GGA-PBEsol run on Ru3TiAl2 (P-3m1, trigonal) finished: bulk modulus K = 227 GPa
r²SCAN run on SiGeN2O (P2_1, monoclinic) finished: bulk modulus K = 103 GPa
GGA-PBE run on cubic perovskite CaRbF3 finished: bulk modulus K = 47 GPa [measured: bulk modulus = 50.33 GPa (perovskite, 298 K, adiabatic, ultrasonic pulse)]
GGA-PBEsol run on GaScIn2O6 (R3, rhombohedral) finished: bulk modulus K = 180 GPa
MACE-MPA-0 (machine-learned potential) run on magnesium hafnate (MgHfO3) (R-3, rhombohedral) finished: bulk modulus K = 143 GPa
Stillinger-Weber (force field) run on Cd4Hg4Te7Se (P3m1, trigonal) finished: bulk modulus K = 44 GPa
GGA-PBEsol run on zinc-blende cadmium(II) selenide finished: bulk modulus K = 53 GPa [measured: CdSe (P63mc): bulk modulus = 53 GPa]
MACE-MPA-0 (machine-learned potential) run on ZnCdIn2Al2O8 (Imm2, orthorhombic) finished: bulk modulus K = 148 GPa
PET-OMat-S (machine-learned potential) run on HfVO4 (Pmc2_1, orthorhombic) finished: bulk modulus K = 77 GPa
GGA-PBEsol run on yttrium orthoniobate (YNbO4) (P2/c, monoclinic) finished: bulk modulus K = 161 GPa
PET-OMAD-S (machine-learned potential) run on ZnSnPAs (Cc, monoclinic) finished: bulk modulus K = 64 GPa
MACE-MPA-0+D3(BJ) (machine-learned potential) run on Na2TaNbO6 (R3, rhombohedral) finished: bulk modulus K = 126 GPa
Stillinger-Weber (force field) run on Cd2HgS2Se (Cm, monoclinic) finished: bulk modulus K = 60 GPa
SevenNet-l3i5 (machine-learned potential) run on AlIn3O6 (R3) finished: bulk modulus K = 164 GPa
MACE-MPA-0 (machine-learned potential) run on α-cristobalite germanium oxide (P4_12_12, tetragonal) finished: bulk modulus K = 18 GPa [measured: GeO2 (P42/mnm): bulk modulus = 259 GPa (single crystal, ultrasonics)]
GGA-PBEsol run on Ge7Si5 (Cm, monoclinic) finished: bulk modulus K = 80 GPa
GGA-PBEsol run on Cd2TeS (P-4m2, tetragonal) finished: bulk modulus K = 50 GPa
MACE-MPA-0 (machine-learned potential) run on YZrCo6B4 (P6/mmm) finished: bulk modulus K = 223 GPa
GGA-PBEsol run on LaThZn (Ima2, orthorhombic) finished: bulk modulus K = 59 GPa
PET-MAD-S 1.6 (machine-learned potential) run on ZrSc5VTe2 (Amm2, orthorhombic) finished: bulk modulus K = 64 GPa
SevenNet-l3i5 (machine-learned potential) run on Sn2Ge2S5Se3 (Cm, monoclinic) finished: bulk modulus K = 36 GPa
EAM (force field) run on CuAl4 (C2/m, monoclinic) finished: bulk modulus K = 143 GPa
MACE-MPA-0 (machine-learned potential) run on HfZr3C2Si2 (Pm, monoclinic) finished: bulk modulus K = 152 GPa
PBEsol+D3(BJ) run on K2AlInTe4 (I-42m) finished: bulk modulus K = 26 GPa
r²SCAN+D3(BJ) run on TlAg (Pm-3m, cubic) finished: bulk modulus K = 56 GPa
SevenNet-l3i5 (machine-learned potential) run on MoSi2C3 (Imm2, orthorhombic) finished: bulk modulus K = 252 GPa
PET-MAD-S 1.6 (machine-learned potential) run on MgZn4S4Se (R3m, rhombohedral) finished: bulk modulus K = 68 GPa
GGA-PBE run on RuGe (Pm-3m) finished: bulk modulus K = 210 GPa
PBE+D3(BJ) run on Mg3CdO4 (Pm-3m, cubic) finished: bulk modulus K = 146 GPa
GGA-PBE run on Li8SeS3 (Pm-3m, cubic) finished: bulk modulus K = 39 GPa
Stillinger-Weber (force field) run on Zn2Cd2S3Se (Cm, monoclinic) finished: bulk modulus K = 68 GPa
GFN1-xTB (tight binding) run on GeSi5 (C2/m, monoclinic) finished: bulk modulus K = 84 GPa